DFT results

According to PBEsol, ordered MgTe0.5Se0.5 [P4/mmm, tetragonal] ((1+1) SL) has a formation energy of -1.04 eV/atom.
According to PBE+D3, a sheet of In2S3 has a formation energy of -0.58 eV/atom.
According to r²SCAN+rVV10, ReS2Te2Ti [P3m1, trigonal] (remark: doubtful: it includes the strain energy of another functional's geometry) has a formation energy of -0.58 eV/atom.
At the rSCAN level, PdPtSi [I-4m2, tetragonal] shows a formation energy of -0.69 eV/atom.
According to SCAN, CoMnP4 [P2/m, monoclinic] (remark: doubtful: it includes the strain energy of another functional's geometry) has a formation energy of -0.47 eV/atom.
According to MACE-MPA-0 (machine-learned potential), a sheet of NbNI (remark: doubtful: it includes the strain energy of another functional's geometry) has a formation energy of -0.30 eV/atom.
According to r2SCAN, BGaW [Cmcm, orthorhombic] has a formation energy of -0.14 eV/atom.
At the PBE level, D0a NbNi3 shows a formation energy of -0.32 eV/atom. As measured, it has a formation enthalpy of -130 kJ/mol (give or take 0.049, by calorimetry).